Simulation summary

Calculations on CaGa2Se4 (Pc) with r2SCAN+D3 yield a volume per atom of 26.8 Å^3/atom. Measurements on CaGa2Se4 (Fddd) find a volume of 25.00 Å³/atom (diffraction).